Calculated properties

MoSi2-type Au2Al, uniaxial strain ∥ [110]: +1.6% by PET-OMat-S (machine-learned potential) → volume 16.8 Å³/atom
HfZrCo2Zn [Imm2, orthorhombic], uniaxial strain ∥ [010]: +0.75% by MACE-MPA-0 (machine-learned potential) → volume 15.7 Å³/atom
Sc2GaAl2N5 [R3m, rhombohedral] by PBEsol → volume 9.7 Å³/atom
TiSiC2 [P-4m2], +1.6% uniaxial strain along [100] by r2SCAN → volume 11.9 Å³/atom
Pt3Ge2 [P-3m1, trigonal] by optB88-vdW → volume 17.8 Å³/atom; vs observed: Pt3Ge2 (Pnma): volume 15.83 Å³/atom (diffraction)
Y2ScPt6Pd3 [C2/m, monoclinic], +1.5% biaxial strain parallel to (010) by PBEsol → volume 16.6 Å³/atom
ZnSiBi2 [I-42d] by r²SCAN+SOC → volume 30.8 Å³/atom
In2Ga3N5 [I-4m2, tetragonal] by HSE06 → volume 12.9 Å³/atom
TiTa [Imma, orthorhombic] by LAK → volume 18.5 Å³/atom
MgNb2O6 [Amm2, orthorhombic] by MACE-MPA-0 (machine-learned potential) → volume 17.7 Å³/atom; vs observed: MgNb2O6 (Pbcn): volume 11.31 Å³/atom (diffraction)
In3Al2P2As3 [R3m, rhombohedral] by LDA → volume 24.4 Å³/atom
SnSi7 [P-4m2, tetragonal], +2.4% biaxial strain parallel to (001) by GFN1-xTB (tight binding) → volume 23.6 Å³/atom
V4MoAl [P4/mmm] by HISS → volume 13.6 Å³/atom
SrMgAgSn2 [F222] by PET-MAD-S 1.6 (machine-learned potential) → volume 26.6 Å³/atom
MgCd4O5 [I-4, tetragonal] by PET-OMAD-S+D3(BJ) (machine-learned potential) → volume 14.9 Å³/atom
YZn2Al2 [I4/mmm] by SevenNet-0 (machine-learned potential) → volume 18.6 Å³/atom
L12-ordered CrPt3 by r2SCAN → volume 14.8 Å³/atom; vs observed: volume 14.52 Å³/atom (diffraction)
TiMnSb [P4/nmm, tetragonal] by HSE06 → volume 16.9 Å³/atom
alpha-V2O5, +1.5% biaxial strain parallel to (100) by MACE-MPA-0+D3(BJ) (machine-learned potential) → volume 13.4 Å³/atom; vs observed: unstrained V2O5 (Pmmn): volume 12.91 Å³/atom (diffraction)
Zr2N [P-3m1, trigonal] by PET-OMat-S (machine-learned potential) → volume 16.4 Å³/atom
Be2Zn2Te3S [Cm, monoclinic] by r2SCAN → volume 23.1 Å³/atom
SrLaAu2Sb2 [P-3m1] by PET-MAD-S 1.6 (machine-learned potential) → volume 27.6 Å³/atom
TiNiIn [P-62m] by SG4 → volume 15.6 Å³/atom
LiAgAl2Te3Se [Cm] by PET-OMat-S (machine-learned potential) → volume 29.0 Å³/atom
VAu4 [I4/mmm, tetragonal], -3% biaxial strain parallel to (001) by LDA → volume 15.6 Å³/atom
Hg4STe3 [C2/m] by PBEsol → volume 25.4 Å³/atom
LiRbNa2Se2 [P4mm] by PBEsol → volume 27.3 Å³/atom
RuO2 [Pa-3, cubic] by r2SCAN → volume 9.4 Å³/atom; vs observed: RuO2 (P42/mnm): volume 10.46 Å³/atom (diffraction)
RbPtO6I [P312, trigonal], -0.8% biaxial strain parallel to (11-20) by r2SCAN → volume 16.4 Å³/atom
ZrSSe [Pnma, orthorhombic] by r2SCAN → volume 21.9 Å³/atom
TiCu2 [P6/mmm, hexagonal] by EAM (force field) → volume 14.0 Å³/atom
SiSSe [C2/m, monoclinic], -3% biaxial strain parallel to (001) by SevenNet-0+D3(BJ) (machine-learned potential) → volume 24.0 Å³/atom